Simulation summary

ordered Ga0.6Al0.4Sb (R3m, rhombohedral), [1-100] axis strained uniaxially by +1.5% by PBEsol => E(ε) − E(0) 1.498 meV/atom, applied uniaxial stress (σ > 0 for tension) 1.172 GPa
Cs2InTlH6 (Fm-3m) by r2SCAN => average electron effective mass 0.41 m_0
BeZn3Te4 (Cm), +2% uniaxial strain along [001] by PBE => E(ε) − E(0) 2.269 meV/atom, applied uniaxial stress (σ > 0 for tension) 1.343 GPa
ScTiIr6B (F-43m, cubic) by PBE => ΔHf -0.74 eV/atom
ordered Ta0.5Nb0.5N (P321, trigonal), [1-100] axis strained uniaxially by -1.5% by PBEsol => density of states within about 0.4 eV of the Fermi energy 0.121 states/eV per atom, E(ε) − E(0) 3.576 meV/atom, applied uniaxial stress (σ > 0 for tension) -6.646 GPa
Hf3Ti2Ga3 (P63/mcm), +1.6% biaxial strain in the (0001) plane by PBEsol => mean atomic volume 18.0 Å³ per atom
SbAlNP (P3m1, trigonal), using the GaAlNP cell parameters by HSEsol => calculated electronic band gap 0.00 eV
ReMn5Pt2 (P4/mmm, tetragonal), biaxially strained by +3% in the (001) plane by PBEsol => density of states within about 0.2 eV of the Fermi energy 0.865 states/eV per atom, spin polarization near EF -30.47 %, maximum atom-resolved spin moment 3.255 μ_B
K2NiF4-type Sr2CrO4 by PBEsol (remark: not the ground state) => volumetric mass density 5.464 g/cm³, mean nearest-neighbour distance 2.075 Å, a-axis lattice constant 3.759 Å, cell parameter along the c axis 12.53 Å, ⟨dNN⟩ (Cr site, 6-fold coordination) 1.908 Å [experiment: a = 3.819, c = 12.505 Å (powder XRD)]
gamma-copper monochloride, [110] axis strained uniaxially by +4.5% by PBE => volumetric mass density 4.082 g/cm³, mean nearest-neighbour distance 2.353 Å, minimum distance from Cl to its nearest neighbors 2.353 Å, maximum first-shell bond length around chlorine 2.366 Å, avg. transverse strain εT -1.749 % [experiment: unstrained CuCl (γ, zincblende, F-43m): density 4.14 g/cm³]
PbGe (F-43m, cubic) by PBE => bulk modulus 35 GPa
Si2CGe (P-4m2, tetragonal), biaxially strained by +2% in the (001) plane by LDA => density of states within about 0.2 eV of the Fermi energy 0.145 states/eV per atom, E(ε) − E(0) 6.720 meV/atom, mean in-plane stress σ∥ (positive = tensile) 3.394 GPa
InSbTe3, isolated sheet, using the BiSbTe3 cell parameters by PBE => vacuum work function 5.10 eV
MgTaInC (P-6m2) by rev-vdW-DF2 (remark: doubtful: it includes the strain energy of another functional's geometry) => ΔHf -0.06 eV/atom
Ti2Ta2Ru5Ni (P4mm, tetragonal), -3.6% [100] uniaxial strain, lateral dimensions fixed by PBEsol => density of states within about 0.2 eV of the Fermi energy 0.737 states/eV per atom, spin polarization near EF -13.14 %, maximum atom-resolved spin moment 0.265 μ_B, E(ε) − E(0) 24.40 meV/atom, applied uniaxial stress (σ > 0 for tension) -15.35 GPa
Sc3InAl2N6 (P4mm, tetragonal), (001)-plane biaxial strain: +1.6%, cell clamped out of plane by PET-MAD-S 1.6 (machine-learned potential) => E(ε) − E(0) 7.598 meV/atom, mean in-plane stress σ∥ (positive = tensile) 6.822 GPa